DFT results

MgCd5S6 [Cm]
functional: r²SCAN
crystallographic density D_x: 4.321 g/cm3
⟨d_NN⟩: 2.504 Å
unit-cell parameter a: 7.156 Å
lattice parameter b: 12.40 Å
c-axis lattice parameter: 7.156 Å
β angle of the conventional unit cell: 109.5 °

CaGe2 (calcium digermanide) [Cmmm]
functional: GGA-PBEsol
crystallographic density D_x: 4.476 g/cm3
⟨d_NN⟩: 2.664 Å
unit-cell parameter a: 4.739 Å
lattice parameter b: 6.896 Å
c-axis lattice parameter: 4.208 Å
smallest separation between any calcium atom and another atom: 3.054 Å

SiSn [Cm]
functional: r²SCAN
crystallographic density D_x: 4.533 g/cm3
⟨d_NN⟩: 2.493 Å
unit-cell parameter a: 14.04 Å
lattice parameter b: 4.210 Å
c-axis lattice parameter: 6.021 Å
β angle of the conventional unit cell: 115.0 °

Sn2SrBaS6 [Imm2]
functional: r²SCAN
crystallographic density D_x: 4.362 g/cm3
⟨d_NN⟩: 2.653 Å
unit-cell parameter a: 7.009 Å
lattice parameter b: 9.916 Å
c-axis lattice parameter: 7.172 Å
⟨d_NN⟩ (S site, 2-fold coordination): 2.566 Å

SnCuO2 [P4mm]
functional: PBE+D3(BJ)
crystallographic density D_x: 5.909 g/cm3
⟨d_NN⟩: 2.036 Å
unit-cell parameter a: 3.862 Å
c-axis lattice parameter: 4.037 Å
⟨d_NN⟩ (Cu site, 4-fold coordination): 1.964 Å

AlBP2 [C2/m]
functional: rVV10
crystallographic density D_x: 2.576 g/cm3
⟨d_NN⟩: 2.032 Å
unit-cell parameter a: 11.96 Å
lattice parameter b: 3.483 Å
c-axis lattice parameter: 6.252 Å
β angle of the conventional unit cell: 99.22 °

Ta3Se4 [C2/m]
functional: GGA-PBE
crystallographic density D_x: 10.22 g/cm3
⟨d_NN⟩: 2.611 Å
unit-cell parameter a: 14.20 Å
lattice parameter b: 3.368 Å
c-axis lattice parameter: 6.392 Å
β angle of the conventional unit cell: 114.1 °

NbW2CN2 [Pm]
functional: GGA-PBEsol
crystallographic density D_x: 12.61 g/cm3
⟨d_NN⟩: 2.040 Å
unit-cell parameter a: 5.059 Å
lattice parameter b: 2.862 Å
c-axis lattice parameter: 5.206 Å
β angle of the conventional unit cell: 119.0 °

Pt5La [P6/mmm]
functional: GGA-PBEsol
crystallographic density D_x: 16.93 g/cm3
⟨d_NN⟩: 2.750 Å
unit-cell parameter a: 5.375 Å
c-axis lattice parameter: 4.369 Å
average distance from the Pt site to its first coordination shell: 2.682 Å
expt.: a = 5.393, c = 4.388 Å

ZnPbF4 [Cmc2_1]
functional: r²SCAN
crystallographic density D_x: 6.945 g/cm3
⟨d_NN⟩: 2.079 Å
unit-cell parameter a: 4.088 Å
lattice parameter b: 14.65 Å
c-axis lattice parameter: 5.565 Å
⟨d_NN⟩ (Pb site, 9-fold coordination): 2.636 Å

InCe2O2 [I4/mmm]
functional: GGA-PBEsol
crystallographic density D_x: 7.058 g/cm3
⟨d_NN⟩: 2.526 Å
unit-cell parameter a: 3.925 Å
c-axis lattice parameter: 13.04 Å
⟨d_NN⟩ (In site, 22-fold coordination): 3.762 Å

SnHfO4 [P2_1/c]
functional: GGA-PBE
crystallographic density D_x: 7.868 g/cm3
⟨d_NN⟩: 2.088 Å
unit-cell parameter a: 5.840 Å
lattice parameter b: 4.843 Å
c-axis lattice parameter: 5.825 Å
β angle of the conventional unit cell: 112.3 °

BiSe (bismuth monoselenide) [F-43m]
functional: PBE+D3(BJ)
crystallographic density D_x: 6.341 g/cm3
⟨d_NN⟩: 2.904 Å
unit-cell parameter a: 6.706 Å
smallest separation between any bismuth atom and another atom: 2.904 Å
expt.: BiSe (P-3m1): density = 7.98 g/cm³

BiLiSe2 [P4mm]
functional: GGA-PBE
crystallographic density D_x: 6.025 g/cm3
⟨d_NN⟩: 2.693 Å
unit-cell parameter a: 4.134 Å
c-axis lattice parameter: 6.029 Å
⟨d_NN⟩ (Bi site, 3-fold coordination): 2.854 Å

CrMoC2Se2 [P2/m]
functional: GGA-PBEsol
crystallographic density D_x: 6.409 g/cm3
⟨d_NN⟩: 2.087 Å
unit-cell parameter a: 5.020 Å
lattice parameter b: 3.041 Å
c-axis lattice parameter: 5.819 Å
β angle of the conventional unit cell: 105.8 °

Cd5Se2Te3 [R3m]
functional: GGA-PBEsol
crystallographic density D_x: 5.766 g/cm3
⟨d_NN⟩: 2.706 Å
unit-cell parameter a: 4.479 Å
c-axis lattice parameter: 54.83 Å
⟨d_NN⟩ (Cd site, 4-fold coordination): 2.745 Å

MnCoPb [F-43m]
functional: GGA-PBEsol
crystallographic density D_x: 9.820 g/cm3
⟨d_NN⟩: 2.603 Å
unit-cell parameter a: 6.011 Å
⟨d_NN⟩ (Pb site, 8-fold coordination): 2.603 Å

TaMoS2Se2 [P3m1]
functional: PBE+D3(BJ)
crystallographic density D_x: 7.155 g/cm3
⟨d_NN⟩: 2.476 Å
unit-cell parameter a: 3.290 Å
c-axis lattice parameter: 12.35 Å
⟨d_NN⟩ (Ta site, 6-fold coordination): 2.515 Å

AlIn3P4 [Pm]
functional: r²SCAN
crystallographic density D_x: 4.237 g/cm3
⟨d_NN⟩: 2.459 Å
unit-cell parameter a: 6.714 Å
lattice parameter b: 4.084 Å
c-axis lattice parameter: 7.079 Å
β angle of the conventional unit cell: 90.06 °

TiWN [P3m1]
functional: GGA-PBEsol
crystallographic density D_x: 11.39 g/cm3
⟨d_NN⟩: 2.075 Å
unit-cell parameter a: 2.980 Å
c-axis lattice parameter: 4.658 Å
⟨d_NN⟩ (N site, 6-fold coordination): 2.084 Å

bunsenite (nickel oxide), (001) biaxial strain, ε = +0.75%
functional: rev-vdW-DF2
remark: not the ground state
crystallographic density D_x: 6.873 g/cm3
⟨d_NN⟩: 2.062 Å
minimum first-shell coordination distance d_min of Ni: 2.062 Å
longest Ni–neighbour distance in the first coordination sphere: 2.092 Å
out-of-plane strain normal to (001): -0.678 %
expt.: unstrained NiO (Fm-3m): density = 6.67 g/cm³ (slightly nickel-deficient)

CdAs [P6_3mc]
functional: GGA-PBE
crystallographic density D_x: 5.689 g/cm3
⟨d_NN⟩: 2.610 Å
unit-cell parameter a: 3.969 Å
c-axis lattice parameter: 8.017 Å
smallest separation between any cadmium atom and another atom: 2.610 Å
expt.: CdAs (orthorhombic, Pbca): density = 6.63 g/cm³

6H-SiC [P63mc], started as P63mc (form 2)
functional: LDA
crystallographic density D_x: 3.269 g/cm3
⟨d_NN⟩: 1.876 Å
unit-cell parameter a: 3.064 Å
c-axis lattice parameter: 15.03 Å
smallest separation between any silicon atom and another atom: 1.875 Å
expt.: density = 3.217 g/cm³ (6H, X-ray), a = 3.081, c = 15.127 Å (6H hexagonal, 300 K, synchrotron powder XRD)

MnFe [Pm-3m]
functional: LDA
crystallographic density D_x: 8.929 g/cm3
⟨d_NN⟩: 2.374 Å
unit-cell parameter a: 2.741 Å
⟨d_NN⟩ (Mn site, 8-fold coordination): 2.374 Å

VFeSi2 [P2_1]
functional: GGA-PBEsol
crystallographic density D_x: 5.724 g/cm3
⟨d_NN⟩: 2.303 Å
unit-cell parameter a: 4.554 Å
lattice parameter b: 4.545 Å
c-axis lattice parameter: 4.569 Å
β angle of the conventional unit cell: 91.61 °

Mn2HgTe3 [I-4m2]
functional: GGA-PBEsol
remark: not the ground state
crystallographic density D_x: 6.078 g/cm3
⟨d_NN⟩: 2.713 Å
unit-cell parameter a: 4.496 Å
c-axis lattice parameter: 18.74 Å
⟨d_NN⟩ (Mn site, 4-fold coordination): 2.698 Å

Cu2SSe [P4mm]
functional: rev-vdW-DF2
remark: doubtful
crystallographic density D_x: 5.533 g/cm3
c-axis lattice parameter: 5.164 Å

NbZrBa2O6 [Fm-3m]
functional: GGA-PBEsol
crystallographic density D_x: 6.515 g/cm3
⟨d_NN⟩: 2.214 Å
unit-cell parameter a: 8.270 Å
⟨d_NN⟩ (Nb site, 6-fold coordination): 2.026 Å

zinc-blende CdS [F-43m]
functional: GGA-PBE
crystallographic density D_x: 4.635 g/cm3
⟨d_NN⟩: 2.562 Å
unit-cell parameter a: 5.916 Å
⟨d_NN⟩ (S site, 4-fold coordination): 2.562 Å
expt.: density = 4.83 g/cm³ (cubic, 298 K), a = 5.83 Å (cF8)

CdMgSe2 [P3m1]
functional: GGA-PBEsol
crystallographic density D_x: 4.497 g/cm3
⟨d_NN⟩: 2.592 Å
unit-cell parameter a: 4.265 Å
c-axis lattice parameter: 6.906 Å
⟨d_NN⟩ (Se site, 4-fold coordination): 2.605 Å

Cu2AgF4 [Cmmm]
functional: GGA-PBE
crystallographic density D_x: 4.943 g/cm3
⟨d_NN⟩: 2.041 Å
unit-cell parameter a: 6.064 Å
lattice parameter b: 9.292 Å
c-axis lattice parameter: 3.708 Å
⟨d_NN⟩ (Cu site, 4-fold coordination): 2.015 Å

Sn4S5Se3 [Cm], ordered Cm structure with 54% unlike-atom pairs
functional: PBE+D3(BJ)
crystallographic density D_x: 5.088 g/cm3
⟨d_NN⟩: 2.621 Å
unit-cell parameter a: 24.44 Å
lattice parameter b: 3.736 Å
c-axis lattice parameter: 6.451 Å
β angle of the conventional unit cell: 104.9 °